Crystal  Space group  System  Functional  Remark  Result  measured
Ge  No. 206  -  r2SCAN  -  lowest zone-center optical phonon frequency (negative if imaginary) 90.54 cm⁻¹  -
Sn4Rh  No. 152  under 1 GPa  HISS  -  N(E) within ~0.4 eV of E_F 0.227 states/eV per atom  -
CrCdTlCl6  No. 149  -  PBEsol  doubtful  m_h* (harmonic average over directions) 3.233 m0  -
MnCoP  P-62m  -  optB88-vdW  -  net spin moment 0.99 μ_B/atom  MnCoP (Pnma): net moment 1.01 μB/atom (from the magnetisation)